* Ca2CdMg [P4/mmm]: r²SCAN formation energy -0.23 eV/atom
* CsCl-type LaZn [Pm-3m]: r²SCAN formation energy -0.33 eV/atom [measured: formation enthalpy -59.99 kJ/mol (powder, 298 K, solution calorimetry in liquid tin)]
* H2NaPd3 [Cmmm]: r²SCAN formation energy -0.19 eV/atom
* zircon-type scandium orthophosphate: HSE06 formation energy -3.06 eV/atom
* Br6Cs3I3Sb2 [P3m1]: r2SCAN+rVV10 formation energy -1.24 eV/atom
* CsS2Tm [P63/mmc]: r2SCAN+rVV10 formation energy -2.17 eV/atom
* LaLiSb2 [I4/mmm]: r²SCAN formation energy -1.05 eV/atom
* sodium selenate [Fddd]: r2SCAN+rVV10 formation energy -1.53 eV/atom [measured: formation enthalpy -254 kcal/mol, or -1.57 eV/atom (298 K)]
* Te2SO7 [Pmn21]: r2SCAN+rVV10 formation energy -1.27 eV/atom
* HNa3O [R3c]: rev-vdW-DF2 formation energy -0.86 eV/atom
* Lu5N5Zn2 [I4/mmm]: r2SCAN+rVV10 formation energy -1.75 eV/atom
* InSbTe3 [R3m]: r2SCAN+rVV10 formation energy -0.26 eV/atom
* thallium(I) selenite [C2]: r2SCAN+rVV10 formation energy -0.92 eV/atom
* Rb3Na8Ca2H7 [I4/mmm]: r²SCAN formation energy -0.26 eV/atom
* LaNaOS [P4/nmm]: r2SCAN+rVV10 formation energy -2.60 eV/atom
* LiNaO4Te [P2/m]: r²SCAN formation energy -1.57 eV/atom
* Ba3Sr2Ge3 [Ima2]: r²SCAN formation energy -0.63 eV/atom
* ClNbS [Pmmn]: vdW-DF3-opt2 formation energy -1.33 eV/atom
* Dy5S7 [C2/m]: r²SCAN formation energy -2.40 eV/atom
* BiCaClS2 [C2/m]: r2SCAN+rVV10 formation energy -1.55 eV/atom
* F10LuTlZr [P21]: r²SCAN formation energy -3.48 eV/atom
* CuInTl [F-43m]: GGA-PBEsol formation energy 0.10 eV/atom
* Lu4Nb3O16Sb [C2]: r²SCAN formation energy -3.21 eV/atom
* eta-Ta2N3 [Pnma]: r²SCAN formation energy -1.24 eV/atom